Compound	Symmetry	System	lab value	Method	Result
Pb4C3Ge	P3m1	-	-	rev-vdW-DF2	formation energy per atom 1.27 eV per atom
AlInN4Sc2	P4/mmm	-	-	DFT (PBEsol)	calculated band gap 0.46 eV
YNbO4	P21	-	YNbO4 (monoclinic fergusonite, C2/c): band gap = 4.55 eV (powder, UV-vis diffuse reflectance)	GW (G0W0 from PBE)	calculated smallest direct gap 4.371 eV
defect chalcopyrite zinc thiogallate	-	-	-	GLLB-SC	reciprocal of the direction-averaged inverse hole effective mass 0.505 m0
titanium dioxide (TiO2)	Fd-3m	(001)-plane biaxial strain: +1.5%	unstrained TiO2 (rutile, P42/mnm): density = 4.2 g/cm³	DFT (PBE)	density ρ 1.777 g/cc; average nearest-neighbor distance ⟨dNN⟩ 1.824 Å; minimum distance from Ti to its nearest neighbors 1.824 Å; maximum first-shell bond length around titanium 1.824 Å; lattice strain Δd/d0 of the (001) planes -2.346 %
B1 barium oxide	-	-	electronic permittivity = 3.83 (rocksalt), refractive index = 1.98 (at 589.3 nm, 293 K)	DFT (LDA)	average high-frequency dielectric constant 4.391; orientationally averaged refractive index in the long-wavelength limit 2.095; ne − no 0.000
Cd3Na2S4	P-43m	-	-	DFT (PBEsol)	effective mass of electrons 0.17 m0
LiPSe2	Cc	-	-	DFT (PBE)	minimum pair distance r_min around Li sites 2.747 Å